formula	space group	case	theory	remark	computed smallest valence-to-conduction band gap at the same k-point [eV]	measured
O8Si2SnTi	C2	lattice fixed to that of SnSi2GeO8	PBE0	-	6.174	-
La5O9Y	R3	under biaxial strain of +2.4% in the (0001) plane	PBEsol	-	3.824	-
ordered Ga0.25Al0.75Sb0.5As0.5	Pm	ε_[010] = -1%, uniaxial	HSE06@PBE	-	1.010	-
As3BGa2	P3m1	-	r²SCAN	-	0.326	-
SnSi3O8	P2/m	+0.75% uniaxial strain along [001]	HSE06@PBE	-	4.950	-
CaO6PbTi2	R3m	-	HSE06	-	3.903	-
GaInO3	C2/m	external pressure of 4 GPa	HSE06@PBE	-	3.167	GaInO3 (β-Ga2O3 type, C2/m) at ambient pressure: band gap = 3.3 eV (approximate)
wurtzite BN	-	+2.4% [1-100] uniaxial strain, lateral dimensions fixed	LDA	-	7.809	BN (hexagonal layered, P63/mmc): smallest direct gap = 6.36 eV (film, 300 K, photocurrent excitation spectroscopy)
NaH4N3C3O4	P-1	-	HSE06@PBE	-	6.234	optical gap = 5.06 eV (powder, UV/Vis absorption edge)
CdZn2Se3	P63mc	on the lattice of CdZn2S3	PBE0@PBE	-	2.989	-
gamma-Ge3N4	Fd-3m	under biaxial strain of +1.5% in the (001) plane	r²SCAN0	-	4.163	-
InO4Ta	P2/c	lattice fixed to that of GdTaO4	HSE03	-	4.217	-
SSb2Te2	Cm	external pressure of 3 GPa	r²SCAN+D3(BJ)	doubtful: the gap is so narrow that the bands may be crossed or inverted	0.187	-
SSe5Sn3	P3m1	ε_[0001] = -4.5%, uniaxial	HSEsol	-	1.177	unstrained SSe5Sn3 (alloy, P-3m1): optical gap = 1.41 eV (300 K, piezoreflectance)
GeHfO8Si2	I-4m2	under biaxial strain of -1% in the (110) plane	PBE	-	1.597	-
Ba2BiTaO6	Pmm2	on the lattice of Pb2BiTaO6	PBE	-	2.136	Ba2BiTaO6 (R-3): band gap = 3.2 eV (film, 40 nm, optical absorption)
Mg2O4Ti	Fd-3m	lattice fixed to that of Mg2SiO4	HSE06	-	6.677	-
ilmenite-type LiNbO3	R-3	-	HSE06@PBE	-	5.866	LiNbO3 (R3c): smallest direct gap = 3.8 eV (single crystal, optical absorption)
ordered GaSe0.5S0.5	P-6m2	-2.4% [11-20] uniaxial strain, lateral dimensions fixed	optB88-vdW	-	1.082	-
Sn2SiGeO8	P1	-0.8% biaxial strain in the (010) plane	PBEsol	-	2.647	-
GeO4Ti	Cmmm	-	GW (G0W0 from PBE)	-	2.881	-
ordered Hf0.5Zr0.5O2	P-4m2	+1% (110) biaxial strain, out-of-plane dimension fixed	PBE0	-	6.684	-
α-Li2O	-	-	PBE	-	4.995	-
S4SnTi	P-3m1	lattice fixed to that of HfSnS4	HSE06	-	1.349	-
AgBiSeTe	R3m	-1.2% biaxial strain in the (11-20) plane	revPBE+D3(BJ)	-	0.716	-
Mg3ZnSeTe3	R3m	-	PBE	-	1.683	-
SnWO5	Pm	-	LDA	-	0.886	-
ordered Na0.5Li0.5MgF3	Amm2	+2% (100) biaxial strain, out-of-plane dimension fixed	HSE06@PBE	-	9.152	-
BiLiO3	R-3c	under biaxial strain of +1% in the (0001) plane	BLYP	-	0.592	unstrained BiLiO3 (Pccn): band gap = 1.63 eV
In3GaSe2S2	P3m1	+1.5% biaxial strain in the (0001) plane	PBE+D3(BJ)	-	0.393	-
Br3CsCu	C2221	-	r²SCAN	-	0.464	-
ZrO2	P42/nmc	at 7.5 GPa	GW (G0W0 from PBEsol)	-	5.796	ZrO2 (tetragonal, P42/nmc): smallest direct gap = 5.87 eV (film, nanostructure, 5 nm layers in Al2O3 nanolaminate, Al2O3 absorption subtracted, optical transmission and reflection)